Within GGA-PBEsol, tetragonal La2O2Te (#139) (remark: without LO-TO splitting) is found to have a highest optical phonon frequency at Γ of 420 cm-1. MnP-type PtGe (Pnma) was studied in GGA-PBEsol (remark: without LO-TO splitting), where its highest optical phonon frequency at Γ equals 252 cm-1. rhombohedral Sb2STe2 (#160) was studied in PET-MAD-S 1.6+D3(BJ) (machine-learned potential) (remark: without LO-TO splitting), where its highest optical phonon frequency at Γ equals 234 cm-1. trigonal Ga2AlN3 (#156) (uniaxially strained by +1.6% along [0001]) was studied in GGA-PBEsol (remark: without LO-TO splitting), where its highest optical phonon frequency at Γ equals 727 cm-1. monoclinic SnGe2Si3N8 (#6) ((010) plane strained biaxially by -1.2%) was studied in GGA-PBE (remark: without LO-TO splitting), where its highest optical phonon frequency at Γ equals 1000 cm-1. Within MACE-MPA-0 (machine-learned potential), tetragonal Ta3GeO8 (#121) (remark: without LO-TO splitting) is found to have a highest optical phonon frequency at Γ of 729 cm-1. orthorhombic WMo (#65) (uniaxially strained by +1.5% along [001]) was studied in EAM (force field) (remark: without LO-TO splitting), where its highest optical phonon frequency at Γ equals 259 cm-1. Within GGA-PBE, tetragonal WGe2 (#139) (remark: without LO-TO splitting) is found to have a highest optical phonon frequency at Γ of 257 cm-1. Within GGA-PBE, hexagonal ZnS (remark: without LO-TO splitting) is found to have a highest optical phonon frequency at Γ of 321 cm-1. In the lab, ZnS (F-43m) shows a highest zone-centre phonon of 277.5 cm⁻¹ (16 K, Raman scattering). tetragonal SnFCl (#129) was studied in SevenNet-l3i5 (machine-learned potential) (remark: without LO-TO splitting), where its highest optical phonon frequency at Γ equals 223 cm-1. cubic WO3 was studied in rVV10 (remark: without LO-TO splitting), where its highest optical phonon frequency at Γ equals 562 cm-1. Within SevenNet-0 (machine-learned potential), rhombohedral Sr2F3Cl (#160) (remark: without LO-TO splitting) is found to have a highest optical phonon frequency at Γ of 315 cm-1.